Computed values

CaIn2Si2 [P4mm] was studied in AM05, where its average volume per atom equals 27.3 Å3/atom.
MnSe [P63/mmc] (8 GPa) was studied in r2SCAN meta-GGA (remark: not the ground state; doubtful), where its average volume per atom equals 18.7 Å3/atom. In experiments on MnSe (P63mc) at ambient pressure, the volume is 24.70 Å³/atom (diffraction).
Within GGA-PBEsol, NiAs-type MoN [P63/mmc] (+1% uniaxial strain along [0001]) is found to have an average volume per atom of 9.9 Å3/atom. Experimentally, unstrained MoN (P63mc) has a volume of 10.01 Å³/atom (diffraction).
Within GFN1-xTB (tight binding), Al2Ga2In3P7 [R3m] is found to have an average volume per atom of 23.6 Å3/atom.
Within MACE-MPA-0 (machine-learned potential), Ag4As2Ca [R-3m] is found to have an average volume per atom of 20.3 Å3/atom.
HfO6SnZr [P3m1] (15 GPa) was studied in GGA-PBE, where its average volume per atom equals 10.5 Å3/atom.
Within MACE-MPA-0 (machine-learned potential), Fe4CSi3 [R3] is found to have an average volume per atom of 9.9 Å3/atom.
1T-HfS2 ((0001)-plane biaxial strain: +1.5%) was studied in DFT-LDA, where its average volume per atom equals 21.4 Å3/atom.
Within GGA-PBEsol, FeNbSb [F-43m] is found to have an average volume per atom of 17.0 Å3/atom.
Within PBE+D3(BJ), Al4P2BiSb [Pmm2] (+1.2% uniaxial strain along [010]) is found to have an average volume per atom of 25.4 Å3/atom.
C2N4Nb3Ta3 [Cm] (7.5 GPa) was studied in GGA-PBEsol, where its average volume per atom equals 10.4 Å3/atom.
CdMgSe2 [R3m] was studied in DFT-LDA, where its average volume per atom equals 26.1 Å3/atom.
α-OPb [P4/nmm] was studied in PBE+D3(BJ), where its average volume per atom equals 20.2 Å3/atom. Experiment gives OPb (P4/nmm) a volume of 19.65 Å³/atom (30 K, diffraction).
Within GGA-PBEsol, Pb7S4Se3 [R-3m] (-1% uniaxial strain along [11-20]) is found to have an average volume per atom of 26.7 Å3/atom.
PdSb4 [Ccce] was studied in r2SCAN+rVV10, where its average volume per atom equals 25.0 Å3/atom.
Within r2SCAN+rVV10, BN [P-6m2] is found to have an average volume per atom of 8.7 Å3/atom. When BN (F-43m) is measured, the volume is 5.91 Å³/atom (diffraction).
RuCuAl [F-43m] (+3% biaxial strain in the (111) plane) was studied in vdW-DF2, where its average volume per atom equals 16.8 Å3/atom.
Within MACE-MPA-0 (machine-learned potential), AlB2N3 [I-4m2] is found to have an average volume per atom of 7.4 Å3/atom.
Within revTPSS, WAs2 [P6222] is found to have an average volume per atom of 15.8 Å3/atom.
Within GGA-PBEsol, AgPd2 [Cmcm] (8 GPa) is found to have an average volume per atom of 14.6 Å3/atom.
Na6OSi [P-6m2] was studied in GGA-PBEsol, where its average volume per atom equals 22.0 Å3/atom.
Ge2NbTa [R-3m] was studied in MACE-MPA-0 (machine-learned potential), where its average volume per atom equals 17.9 Å3/atom.
Within GGA-PBEsol, As2GaIn [P3m1] ((11-20)-plane biaxial strain: -0.75%) is found to have an average volume per atom of 25.3 Å3/atom.
AlWMo2 [P2/m] (+0.8% biaxial strain in the (100) plane) was studied in PET-OMat-S (machine-learned potential), where its average volume per atom equals 15.8 Å3/atom.
Within GGA-PBEsol, Al4PAs3 [Pmm2] (+2% biaxial strain in the (001) plane) is found to have an average volume per atom of 22.7 Å3/atom.
Ga-III was studied in GGA-PBEsol, where its average volume per atom equals 17.8 Å3/atom. In experiments on Ga (Cmcm), the volume is 18.63 Å³/atom (220 K, diffraction).
Ag [C2/m] (+2.4% biaxial strain in the (001) plane) was studied in GGA-PBE, where its average volume per atom equals 18.0 Å3/atom. In the lab, unstrained Ag (Fm-3m) shows a volume of 17.06 Å³/atom (diffraction).
zincblende InSb [F-43m] (uniaxial [111] strain of +0.5%) was studied in PBE+D3, where its average volume per atom equals 36.1 Å3/atom. Experimentally, unstrained InSb (F-43m) has a volume of 34.12 Å³/atom (diffraction).
InN2Y [P4/nmm] ((001)-plane biaxial strain: +1.5%) was studied in GGA-PBEsol, where its average volume per atom equals 13.7 Å3/atom.
Within CHGNet 0.3.0 (machine-learned potential), BSb [F-43m] is found to have an average volume per atom of 18.4 Å3/atom.
Within RPBE, zinc-blende ZnSe [F-43m] (-1% biaxial strain in the (001) plane) is found to have an average volume per atom of 25.1 Å3/atom. Experiment gives unstrained ZnSe (F-43m) a volume of 22.55 Å³/atom (diffraction).
Al5As4P [R3m] ((0001)-plane biaxial strain: +3%) was studied in GGA-PBE, where its average volume per atom equals 24.0 Å3/atom.